AcSBr (R-3m) by r²SCAN+rVV10 => volume 31.6 Å³ per atom
Sc7TiP8 (Fm-3m) by DFT (r2SCAN) => volume 18.3 Å³ per atom
Cs2KYH6 (P4/mmm) by DFT (r2SCAN) => volume 20.2 Å³ per atom
ZnSn3O7 (P-1) by HSEsol => volume 11.6 Å³ per atom
NaMg2Hf2Ta11 (P4/mmm) by DFT (r2SCAN) => volume 20.1 Å³ per atom
Sr2BiScO6 (P2_1/c) by DFT (r2SCAN) => volume 13.8 Å³ per atom
CuHgSBr (P21/m) by hybrid DFT (HSE06) => volume 26.4 Å³ per atom [expt.: CuHgSBr (Pbam): volume = 23.72 Å³/atom (diffraction)]
vasilite (Pd16S7) by DFT (r2SCAN) => volume 16.0 Å³ per atom [expt.: volume = 15.48 Å³/atom (diffraction)]
InAlP2 (Pmc2_1) by hybrid DFT (HSE06) => volume 22.9 Å³ per atom
Cr22ReO68(PO4) (Pm) by r²SCAN+rVV10 => volume 13.7 Å³ per atom
Ba2SrH6 (P-62m) by DFT (r2SCAN) => volume 16.9 Å³ per atom
CdAl2S4 (Pnma) by HSE06+D3 => volume 21.5 Å³ per atom [expt.: CdAl2S4 (I-4): volume = 22.82 Å³/atom (diffraction)]